## TiSi2C3 in P3m1
DFT-PBEsol results
computed band gap: 1.22 eV

## wolframite nickel tungstate, (001) biaxial strain, ε = -1%
PBEsol0 results
remark: not the ground state
computed band gap: 4.07 eV
lab value: unstrained NiWO4 (monoclinic wolframite, P2/c): band gap 3.0 eV (powder, 300 K, optical absorption)